First-principles data

| Formula | Symmetry | Case | Method | Remark | Result | lab value |
|---|---|---|---|---|---|---|
| Ti2Si2TeSe | P4mm | in the unit cell of Zr2Si2TeSe | LDA+SOC | - | computed electronic band gap 0.00 eV | - |
| Mg2RaSe3 | Immm | - | r2SCAN | - | maximum zone-centre phonon frequency ω_max of the modelled cell 288.7 cm-1 | - |
| Al2InScN4 | R-3m | under an applied pressure of 5 GPa | SOGGA | - | computed smallest valence-to-conduction band gap at the same k-point 2.289 eV | - |
| FeTaO4 | F222 | - | r2SCAN | doubtful | average electron effective mass 9.33 m_0 | - |
| HfZr4 | I4/m | - | LDA | - | average volume per atom 21.4 Å^3/atom | - |
| Y2C | P6_3/mmc | - | SOGGA | - | DOS within ~0.2 eV of EF 1.011 states/eV per atom; ΔE relative to R-3m 38.21 meV/atom | - |
| SiGeS4 | P2_1 | - | r2SCAN | - | average electron effective mass 0.96 m_0 | - |
| AgTi | Pmma | under biaxial strain of -2.4% in the (010) plane | r2SCAN | - | average volume per atom 16.8 Å^3/atom | unstrained AgTi (P4/mmm): volume 17.17 Å³/atom (diffraction) |
| AlGa3NAs3 | Pmm2 | - | r2SCAN | - | DOS within ~0.2 eV of EF 0.021 states/eV per atom | - |
| Pb4PBiO | I4mm | - | PBEsol | - | formation energy -0.15 eV per atom | - |
| Ni2Sr5BaO8 | C2 | - | PET-OMat-S (machine-learned potential) | - | G_Hill 39.12 GPa; E_VRH 101.0 GPa; maximum zone-centre phonon frequency ω_max of the modelled cell 598.4 cm-1; alloy formation enthalpy from the R-3c parent compounds Ba3NiO4 and Sr3NiO4 11.64 meV/atom; νH 0.291; longitudinal sound speed in the polycrystalline material 5.080 km s⁻¹ | - |
| In2GaAs2Sb | I-4m2 | - | PET-OMAD-S (machine-learned potential) | without LO-TO splitting | highest phonon wavenumber at q = 0 (without LO–TO splitting) 227 cm-1 | - |